Simulation summary

Al2Ru3Nb (P4/mmm) | r2SCAN | bulk modulus: 231 GPa
Ba3Fe2TeO9 (P63mc) | r2SCAN+U | bulk modulus: 122 GPa
Sc4SbN3 (P63/mmc) | r2SCAN | bulk modulus: 153 GPa
BaScGa (P4/nmm) | r2SCAN | bulk modulus: 35 GPa
BaSi6N8 (Imm2) | r2SCAN | bulk modulus: 171 GPa
La2SeF4 (R-3m) | r2SCAN | bulk modulus: 99 GPa
L21 InAu2Lu | r2SCAN | bulk modulus: 109 GPa [experiment: bulk modulus = 112.5 GPa (powder)]
CdEu2As2 (Cmc21) | r2SCAN+rVV10 | bulk modulus: 47 GPa
TaCrBa2O6 (P63/mmc) | r2SCAN+U | bulk modulus: 153 GPa
Ti2Fe2RhPtAl2 (P-4m2) | r2SCAN | bulk modulus: 176 GPa
Ti3P (I-4) | r2SCAN | bulk modulus: 153 GPa
Al2NbHf3C2 (P3m1) | r2SCAN | bulk modulus: 154 GPa
Ni2MnMo (I4/mmm) | r2SCAN | bulk modulus: 192 GPa
Pd2CoLa6 (P21/c) | r2SCAN | bulk modulus: 34 GPa
Al2Bi2CaO7 (R32) | r2SCAN | bulk modulus: 65 GPa
VCN2F (Cmcm) | r2SCAN+rVV10 | bulk modulus: 48 GPa
InGaSb2 (I-42d) | r2SCAN+rVV10 | bulk modulus: 50 GPa
Sn6Co4Mg (I-42m) | r2SCAN | bulk modulus: 111 GPa
HfSc5N6 (C2/m) | r2SCAN | bulk modulus: 225 GPa
TbRu2Si2 (I4/mmm) | r2SCAN | bulk modulus: 161 GPa
LaPO (Cmcm) | r2SCAN | bulk modulus: 80 GPa
Sn3AgCa2 (Cm) | r2SCAN | bulk modulus: 48 GPa
MnTi4(PO4)6 (R-3) | r2SCAN+U | bulk modulus: 116 GPa
Ba3SeS2 (Immm) | r2SCAN+rVV10 | bulk modulus: 44 GPa
Ni5MnP (P4/mmm) | r2SCAN | bulk modulus: 193 GPa
Ga2Co3Mn3 (Pmmm) | r2SCAN | bulk modulus: 103 GPa
Al2RuLa8 (C2/m) | r2SCAN | bulk modulus: 42 GPa
C6H8N10O10 (P-1) | r2SCAN+rVV10 | bulk modulus: 23 GPa
Ag2CoF6 (P21/c) | r2SCAN+U | bulk modulus: 34 GPa
Ca6Au5Ge (Cmmm) | r2SCAN | bulk modulus: 55 GPa
InNi2Y (P63/mmc) | r2SCAN | bulk modulus: 96 GPa
CuAg2P4O12 (C2/c) | r2SCAN | bulk modulus: 47 GPa